At the r2SCAN+rVV10 level, a (0001)-oriented Na2ZrI6 surface [No. 148] shows a semilocal EA of 4.42 eV and an ionisation energy I at the semilocal level of 6.38 eV.
At the r2SCAN level, Ta2NbC3 [No. 194] shows an average surface energy γ_avg of the Wulff particle of 2.49 J/m2, a percentage of total facet area from the dominant form in the equilibrium morphology of 38 %, a Wulff shape flatness of 1, a Wulff shape elongation of 1.33, a degree of sphericity of the equilibrium crystal habit of 0.94 and a formation energy E_f of 5 nm NPs of -0.451 eV atom⁻¹.
According to r2SCAN+U, a (11-2)-oriented Ca2TaMoO6 surface [No. 14] has a γ_surf of 1.54 J/m2.
According to the study of adsorption in HSE06 (starting from r2SCAN's structures), a (100)-oriented HfOsSi surface [No. 46] has an energy of adsorption of CO from the Heyd–Scuseria–Ernzerhof (HSE06) functional of -3.301 eV.
At the the study of a defect (r2SCAN, against HSE06's band edges) level, a Na_i center in SrCaZn2As3 [No. 12] shows a ΔE_f of the defect at midgap under optimal growth conditions for its formation of 1.12 eV and an interstitial E_f at E_F = E_g/2 (elemental chemical potential) of 0.21 eV.
According to r2SCAN, SrCaLaBiO6 [No. 7] has a ΔE_f of -2.65 eV atom⁻¹.
At the PBEsol level, Zn2SeS [P-4m2] shows a G of 31 GPa and a modulus of elasticity of 82 GPa.
According to HSE06, NaGeSbO5 [C2/c] has a calculated min. direct gap of 4.16 eV, a calculated band gap including spin-orbit coupling of 4.16 eV, a ρ of 4.97 g cm⁻³ and a formation energy ΔE_cp relative to the most competing phases of -23 meV atom⁻¹.
According to r2SCAN, a (105)-oriented PmAlSi surface [No. 109] has a γ_surf of 1.25 J/m2.
At the the study of doping limits (r2SCAN+rVV10, against HSE06's band edges) level, α-PbO2-type TiO2 shows an n-type Fermi-level limit below E_C of -0.25 eV and a VBM-referenced Fermi energy at the hole-doping limit of 1.52 eV.
At the HSE06 level, Hg2SnS2Br2 [No. 14] shows a calculated min. direct gap of 2.84 eV.
According to r2SCAN+rVV10, the (0001) surface of Y3Pd2 [R-3] has a work function of 3.25 eV.
According to PBEsol, TiTa2Se4 [C2/m] has a bulk elastic modulus of 100 GPa.
According to r2SCAN+U, Ca3Fe2Zr2SiO12 [No. 142] has a net magnetic moment μ of 0.00 μB per atom.
According to the study of a defect in HSE06 (with r2SCAN+rVV10's lattice and size correction), Te vacancy in InSiTe3 [P-31m] has an energy distance from the Te vacancy's deepest charge transition level to the closer band edge with the HSE06 hybrid functional of 0.37 eV and a depth of the defect donor level from the conduction band edge (HSE06 hybrid functional) of 0.65 eV.
At the HSE06 level, Pb2HfZrO6 [Cm] shows a calculated min. direct gap of 3.69 eV.
At the r2SCAN level, BaGe4O9 [No. 150] shows a ρ of 5.10 g cm⁻³ and an E_coh of 5.18 eV atom⁻¹. Experimentally, BaGe4O9 (hexagonal) has a density of 5.09 g/cm³.
According to HSE06, Cu2MgSiSe2S2 [No. 31] has a ΔE_f of -0.76 eV atom⁻¹.
According to r2SCAN, Ca8Nb8O24N [No. 6] (no spin) has a ΔE_f of -2.99 eV atom⁻¹.
At the r2SCAN level, PdAs2 [No. 58] shows a V/N of 18.8 Å³/atom. Measurements on PdAs2 (Pa-3) find a volume of 17.81 Å³/atom (diffraction).
According to HSE06, Tl2MnGeTe4 [I-42m] has a calculated E_gap of 0.75 eV.
At the PBEsol level, a dilute Mn solute in ScHf6N [C2/c] shows an E_sol(Mn_Sc) of 1.01 eV, an E_sol(Mn_Sc) at the solubility limit of 1.38 eV and a ΔV per Mn-for-Sc substitution of -8.0 Å3.
According to r2SCAN+rVV10, a neutral v_O center in SrTeO4 [No. 60] (O-rich) has a formation energy E_f of 2.32 eV.
According to RPBE, a (0001)-oriented Ti3ZnC2 surface [No. 194] has a RPBE adsorption energy of O of -3.06 eV.